Computed values

## cubic Al (aluminum) [#225], +1% biaxial strain parallel to (110)
DFT-PBEsol results
remark: doubtful: the k-mesh, or the interpolation on it, may be too coarse
mean atomic volume: 16 Å^3/atom
experiment: unstrained Al (Fm-3m): volume 16.41 Å³/atom (diffraction)

## rhombohedral LiYS2 [#166]
PET-OMAD-S (machine-learned potential) results
mean atomic volume: 20 Å^3/atom

## fcc titanium
DFT-PBEsol results
mean atomic volume: 17 Å^3/atom
experiment: Ti (P63/mmc): volume 17.64 Å³/atom (diffraction)

## B2 cobalt aluminide [#221], -1% uniaxial deformation along [001]
optB86b-vdW results
mean atomic volume: 11 Å^3/atom

## tetragonal RuO2 (ruthenium(IV) oxide) [#136]
DFT-r2SCAN results
mean atomic volume: 10 Å^3/atom
experiment: volume 10.45 Å³/atom (diffraction)

## hexagonal indium(III) nitride, pressure: 4.5 GPa
TPSS results
mean atomic volume: 15 Å^3/atom
experiment: InN (P63mc) at ambient pressure: volume 15.39 Å³/atom (diffraction)

## hexagonal NbP (niobium phosphide) [#187]
DFT-PBEsol results
mean atomic volume: 16 Å^3/atom

## rhombohedral ordered Ga0.5Al0.5N [#160]
optB88-vdW results
mean atomic volume: 11 Å^3/atom

## orthorhombic MoPt [#51]
DFT-PBEsol results
mean atomic volume: 15 Å^3/atom

## Na3LiCl4 [Pm-3m]
PET-OMAD-S (machine-learned potential) results
mean atomic volume: 21 Å^3/atom

## rhombohedral CaCN2 (calcium cyanamide) [#166], pressure: 6 GPa
DFT-PBE results
mean atomic volume: 14 Å^3/atom
experiment: CaCN2 (R-3m) at ambient pressure: volume 14.54 Å³/atom (diffraction)

## hexagonal rhenium diboride [#194], pressure: 4 GPa
DFT-PBE results
mean atomic volume: 9 Å^3/atom
experiment: ReB2 (P63/mmc) at ambient pressure: volume 9.08 Å³/atom (diffraction)

## tetragonal TaMo2 [#139]
DFT-r2SCAN results
mean atomic volume: 16 Å^3/atom

## ZnCu [P63/mmc]
DFT-PBEsol results
mean atomic volume: 12 Å^3/atom
experiment: ZnCu (Pm-3m): volume 12.77 Å³/atom (diffraction)

## trigonal SiC (silicon carbide) [#156], +1.5% biaxial strain parallel to (0001)
r²SCAN+D4 results
mean atomic volume: 11 Å^3/atom
experiment: unstrained SiC (R3m): volume 10.35 Å³/atom (diffraction)

## KTcSe4 [I41/a]
DFT-PBEsol results
mean atomic volume: 30 Å^3/atom